formula; symmetry; case; theory; V/N [Å³/atom]; measured
BN; F-43m; +1% biaxial strain in the (110) plane; GFN1-xTB (tight binding); 6.0; unstrained BN (F-43m): volume = 5.91 Å³/atom (diffraction)
ScGaPAs; P3m1; -; PW91; 25.2; -
L12 YIn3; -; (001) in-plane biaxial strain of +1%; r²SCAN; 24.9; unstrained YIn3 (Pm-3m): volume = 24.33 Å³/atom (diffraction)
rock-salt scandium monoantimonide; Fm-3m; -; PBEsol; 24.4; volume = 25.05 Å³/atom (diffraction)